With HSE06, we obtain for ordered Mg$_{0.5}$Hg$_{0.5}$O (R$\bar{3}$m) (at p = 12 GPa) a calculated lowest direct band-gap energy E$_{dir}$ of 3.487 eV.
Calculations on Rb$_2$ZrClI$_3$Br$_2$ (Cm) (uniaxial [001] strain of +3%) with vdW-DF3-opt2 yield a calculated lowest direct band-gap energy E$_{dir}$ of 1.853 eV.
With HSE06, we obtain for Cd$_2$HgS$_2$Se (P1) a calculated lowest direct band-gap energy E$_{dir}$ of 1.542 eV.
With RS-DDH, we obtain for BaSbO$_3$ (R3) a calculated lowest direct band-gap energy E$_{dir}$ of 4.330 eV. When BaSbO3 (breathing-distorted cubic perovskite, Fm-3m) is measured, the smallest direct gap is 2.54 eV (powder, 300 K, diffuse reflectance spectroscopy).